DFT results

Calculations on B27 FeB with PET-OMat-S (machine-learned potential) yield a ΔE_f of -0.4 eV/atom. Experiment gives it a formation enthalpy of -71.2 kJ/mol (powder, 298 K).

With SevenNet-0 (machine-learned potential), we obtain for Sr2HfNbO6 (space group P21/c) a ΔE_f of -3.1 eV/atom.